Computed values

Ba2OIF (space group Cmme) was studied in r2SCAN+rVV10, where its volume equals 27.9 Å³ per atom.

A15 Nb3Al (space group Pm-3n) was studied in DFT (r2SCAN), where its volume equals 17.4 Å³ per atom.

Rb3BiO4 (space group Pmn21) was studied in r2SCAN+rVV10, where its volume equals 25.2 Å³ per atom.

SiB2N3 (space group Imm2) was studied in DFT (r2SCAN), where its volume equals 11.4 Å³ per atom.

SbAsI4Br2 (space group P1) was studied in r2SCAN+rVV10, where its volume equals 38.0 Å³ per atom.

Within DFT (r2SCAN), ScSbO3 (space group R-3) is found to have a volume of 17.1 Å³ per atom.

KAcS2 (space group Fd-3m) was studied in r2SCAN+rVV10, where its volume equals 30.5 Å³ per atom.

KIn4Cl5 (space group I-4) was studied in r2SCAN+rVV10, where its volume equals 28.9 Å³ per atom.

rock-salt ScAs (space group Fm-3m) was studied in r2SCAN+rVV10, where its volume equals 20.3 Å³ per atom. As measured, it has a volume of 20.39 Å³/atom (diffraction).

Within DFT (r2SCAN), KSrTa2O6 (space group P4/mmm) is found to have a volume of 12.9 Å³ per atom.

Within r2SCAN+rVV10, Tl2AcAgTe3 (space group R3m) is found to have a volume of 35.4 Å³ per atom.

Cs2Tl2V2O7 (space group P-3m1) was studied in DFT (r2SCAN), where its volume equals 20.4 Å³ per atom.

SrGa2As2O7 (space group R32) was studied in DFT (r2SCAN), where its volume equals 16.2 Å³ per atom.

K2Cd2PbAs (space group P4mm) was studied in DFT (r2SCAN), where its volume equals 30.3 Å³ per atom.

Within DFT (r2SCAN), Pd3TlInSe2 (space group R-3m) is found to have a volume of 20.5 Å³ per atom.

Within DFT (r2SCAN), BaGaH4F (space group R3) is found to have a volume of 13.6 Å³ per atom.

Within r2SCAN+rVV10, BaAlSiF (space group P3m1) is found to have a volume of 22.4 Å³ per atom.

Within r2SCAN+rVV10, Pb2ThS4 (space group I-42d) is found to have a volume of 23.8 Å³ per atom.

CsSc3Bi2Te2 (space group R-3m) was studied in r2SCAN+rVV10, where its volume equals 30.9 Å³ per atom.

Y2Ru2Ge (space group Immm) was studied in DFT (r2SCAN), where its volume equals 19.9 Å³ per atom.

Within r2SCAN+D4, aluminium antimonate (space group P-421m) is found to have a volume of 10.2 Å³ per atom.

MgTa3H4 (space group C2/m) was studied in DFT (r2SCAN), where its volume equals 10.5 Å³ per atom.

Within r2SCAN+rVV10, Cs2YSe6 (space group R-3) is found to have a volume of 31.6 Å³ per atom.

Within hybrid DFT (HSE06), InGaO3 (space group R-3) is found to have a volume of 11.1 Å³ per atom. Measurements on InGaO3 (P63/mmc) find a volume of 11.42 Å³/atom (diffraction).